DFT results

compound, space group, experiment, method, remark, maximum zone-center phonon frequency (no LO-TO splitting) [cm^-1]
Cu2BeSiTe4, I-42m, -, r2SCAN+rVV10, without LO-TO splitting, 468
half-Heusler PtDySb, -, -, r2SCAN meta-GGA, without LO-TO splitting, 152
indium titanate (In2TiO5), "Pnma, orthorhombic", -, r2SCAN meta-GGA, without LO-TO splitting, 812
tetragonal YLF, -, highest zone-centre phonon = 447 cm⁻¹ (Raman), r2SCAN meta-GGA, without LO-TO splitting, 473
pyrochlore cadmium pyroniobate, -, -, r2SCAN meta-GGA, has imaginary modes; without LO-TO splitting, 889
MoWTeSeS2, "P3m1, trigonal", -, r2SCAN+rVV10, without LO-TO splitting, 450
pyrite-type GeN2, "Pa-3, cubic", -, r2SCAN meta-GGA, without LO-TO splitting, 984
SnZrMnO6, "P4_2nm, tetragonal", -, r2SCAN+U, without LO-TO splitting, 778